Crystal; Symmetry; System; Method; Result; observed
KLaSn₂O₆; I-42m; -; HSE06@PBE; calculated smallest direct gap 2.910 eV; -
InAl3O6; R3; +3% biaxial strain in the (11-20) plane; SevenNet-0+D3(BJ) (machine-learned potential); "energy relative to the unstrained cell 17.98 meV/atom; mean in-plane stress, positive in tension 9.653 GPa"; -
LaLuAl₂O₆; I-42m; +2.4% strain applied along the [001] axis; PBE; mean transverse strain -0.786 %; -
CaNiV₂O₇; Pmmn; -; r2SCAN; net magnetic moment 0.2 μB/atom; -
cubic diamond (carbon); -; -; GW (G0W0 from PBE); calculated band gap 5.5 eV; band gap = 5.4 eV (diamond, 298 K)
zinc blende indium antimonide; -; -; PBEsol; "shear modulus (Hill average) 20.11 GPa; Young's modulus (Hill average) 52.14 GPa; elastic constant C11 60.52 GPa; elastic constant C12 33.71 GPa; elastic constant C44 26.40 GPa; Poisson's ratio (Hill average) 0.296"; shear modulus = 23 GPa (isotropic average), Young's modulus = 61.9 GPa (zincblende, isotropic polycrystal average), C11 = 67.2 GPa (ZnS type, single crystal, adiabatic), C12 = 36.7 GPa (ZnS type, single crystal, adiabatic), C44 = 30.2 GPa (cubic ZnS structure), Poisson's ratio = 0.298 (isotropic average of measured elastic constants)
ordered Hg₀.₅Zn₀.₅S; P6₃mc; -; PBE+D3(BJ); mean electron effective mass 0.08 m_e; -
WMo₂S₄Se₂; Cm; +0.75% strain applied along the [010] axis; PBE+D3(BJ); volume 18 Å³/atom; -
germanium monoxide; -; free-standing 2D crystal; HSE06@PBE; calculated smallest direct gap 3.836 eV; -
layered perovskite distrontium ruthenate; I4/mmm; +1% strain applied along the [100] axis; PBE; "lattice constant c 12.90 Å; density 5.784 g/cm³; mean distance to the nearest neighbour 2.131 Å; shortest distance from Sr to its first shell of neighbours 2.451 Å; longest distance from Sr to its first shell of neighbours 2.759 Å; mean transverse strain -0.315 %"; unstrained Sr2RuO4 (K2NiF4 type, I4/mmm): a = 3.87, c = 12.74 Å, density = 5.911 g/cm³
Cd₂InSbO₂; I4/mmm; under 7.5 GPa pressure; PBEsol; change in volume -7.079 %; -
CaSrSn₂O₆; P4/mmm; -; SCAN; mean electron effective mass 0.23 m_e; -